Simulation summary

Crystal & Symmetry & System & Method & Remark & Result & measured \\
\hline
monoclinic Cu3PS2Se2 & C2, monoclinic & under +2.25% shear between [100] and [010] & PBEsol & - & calculated direct band gap 0.423 eV & - \\
w-BN & P63mc & -2.4% uniaxial strain along [11-20] & PET-OMAD-S (machine-learned potential) & - & E_strained − E_unstrained 9.201 meV/atom; uniaxial stress (tension positive) -21.32 GPa & - \\
monoclinic Nb2ZrN3 & C2/m, monoclinic & - & SCAN & - & calculated E_gap 0.00 eV & - \\
hexagonal MoSnS2Se2 & P-6m2, hexagonal & biaxially strained by +3% in the (0001) plane & rev-vdW-DF2 & - & unit-cell edge length a 3.564 angstrom; unit cell dimension c 12.16 angstrom; theoretical density 5.419 g/cm3; average distance from each atom to its closest neighbor 2.614 angstrom; minimum first-shell coordination distance d_min of Sn 2.624 angstrom; longest Sn–neighbour distance in the first coordination sphere 2.624 angstrom & - \\
rutile SnO2 & P4_2/mnm, tetragonal & biaxially strained by -1% in the (001) plane & PBEsol & without LO-TO splitting & highest optical phonon frequency at Γ 754 1/cm & unstrained SnO2 (P42/mnm): highest zone-centre phonon 781 cm⁻¹ (Raman) \\
tetragonal PbMgO2 & P4mm, tetragonal & - & LDA (VWN) & - & CBM effective mass 0.58 m_e & - \\
orthorhombic WRuO5 & Amm2, orthorhombic & biaxially strained by +1.5% in the (100) plane & r2SCAN & - & total density of states (TDOS) at EF 0.216 states/eV per atom & - \\
LuIn2Ga & P4/mmm & - & PET-MAD-S 1.6 (machine-learned potential) & - & Voigt–Reuss–Hill shear modulus 34.06 GPa; VRH-averaged elastic modulus E 86.56 GPa; c11 110.6 GPa; c12 40.75 GPa; c13 42.37 GPa; c33 94.92 GPa & - \\
hexagonal Fe4Zr3Sb2 & P-62m, hexagonal & under uniaxial strain of +1.5% in the [11-20] direction & PBE & - & E_strained − E_unstrained 1.736 meV/atom; uniaxial stress (tension positive) 2.060 GPa & - \\
RuSi & P63/mmc & - & PET-OMAD-S (machine-learned potential) & - & formation enthalpy -0.42 eV/atom & RuSi (phase not stated): formation enthalpy -84.098 kJ/mol \\
tetragonal NiHfSi2 & P4/mmm, tetragonal & - & LAK & - & electronic density of states near the Fermi level (within about 0.2 eV) 0.444 states/eV per atom; avg. Fermi velocity vF 5.334 10⁵ m/s & - \\
PbCd5Se6 & P3m1 & -1.2% biaxial strain in the (0001) plane & PBE & - & volume 31.0 Å³ per atom & - \\
tetragonal GaBP2 & P-4m2, tetragonal & - & PBE & without LO-TO splitting & highest optical phonon frequency at Γ 664 1/cm & - \\
trigonal CuGe2SnO5 & P3m1, trigonal & biaxially strained by +1.5% in the (0001) plane & PBE & - & magnetic moment per atom 0.03 μ_B/atom & - \\
L10 NiCu & - & under uniaxial strain of +3% in the [100] direction & MEAM (force field) & - & E_strained − E_unstrained 5.381 meV/atom; uniaxial stress (tension positive) 4.770 GPa & - \\
orthorhombic Sn2CdAg5 & Pmm2, orthorhombic & under uniaxial strain of +2% in the [100] direction & PBEsol & - & volume 18.8 Å³ per atom & - \\
monoclinic AgAsO2 & C2, monoclinic & - & PBEsol & - & ε(0) 9.1 & - \\
GaP & - & - & PBEsol & - & ε(0) 12.6 & static permittivity 11.1 (zincblende, 298 K) \\
tetragonal LiAs & P4/mmm, tetragonal & - & LAK & doubtful & avg. Fermi velocity vF 13.86 10⁵ m/s & - \\
WAs2 & I4/mmm & - & PBE+D3(BJ) & - & unit-cell edge length a 3.110 angstrom; unit cell dimension c 10.80 angstrom; theoretical density 10.61 g/cm3; average distance from each atom to its closest neighbor 2.658 angstrom & - \\
monoclinic Ga8Te3Se3S2 & Pm, monoclinic & under +4.5% shear between [100] and [010] & HSE06@PBE & - & calculated E_gap 1.12 eV & - \\
trigonal Sn6Cu2Ag3Co & P-3m1, trigonal & under uniaxial strain of +1% in the [11-20] direction & PET-OMat-S (machine-learned potential) & - & E_strained − E_unstrained 0.134 meV/atom; uniaxial stress (tension positive) 0.211 GPa & - \\
tetragonal BaO2 & I4/mmm, tetragonal & - & PET-MAD-S 1.6 (machine-learned potential) & - & volume 16.5 Å³ per atom & volume 16.52 Å³/atom (diffraction) \\
tetragonal TiHf2C3 & I4/mmm, tetragonal & - & WC & - & formation enthalpy -0.99 eV/atom & - \\